[PBE+D3(BJ)] HfTaSe4 (P2/m): ΔEf = -1.0 eV per atom
[GGA-PBE] La3Te2S (I4/mmm): ΔEf = -1.7 eV per atom
[GGA-PBEsol] W2MoSi6 (C222) (remark: doubtful: it includes the strain energy of another functional's geometry): ΔEf = -0.4 eV per atom
[GGA-PBEsol] BiInS3 (P21/m): ΔEf = -0.5 eV per atom
[r²SCAN] CsK3Pt2C4 (P3m1) (remark: doubtful: it includes the strain energy of another functional's geometry): ΔEf = -0.2 eV per atom
[SCAN] CoPtRhCuAl8 (Cmmm) (remark: doubtful: it includes the strain energy of another functional's geometry): ΔEf = -0.6 eV per atom
[GGA-PBE] Si5C3Sn2 (Imm2) (remark: doubtful: it includes the strain energy of another functional's geometry): ΔEf = 0.8 eV per atom
[MACE-MPA-0 (machine-learned potential)] Heusler Co2FeGe (Fm-3m): ΔEf = -0.2 eV per atom [observed: formation enthalpy -46 kJ/mol (give or take 0.022, at 298 K, by direct synthesis calorimetry)]
[GGA-PBEsol] ScMn2S3 (Immm): ΔEf = -1.0 eV per atom
[PET-OMAD-S+D3(BJ) (machine-learned potential)] ordered YAl1.5In1.5N4 (R-3m): ΔEf = -0.9 eV per atom
[PET-OMat-S (machine-learned potential)] K3BrI2 (P-3m1): ΔEf = -1.7 eV per atom
[r²SCAN] ordered AlP0.4As0.6 (R3m): ΔEf = -0.7 eV per atom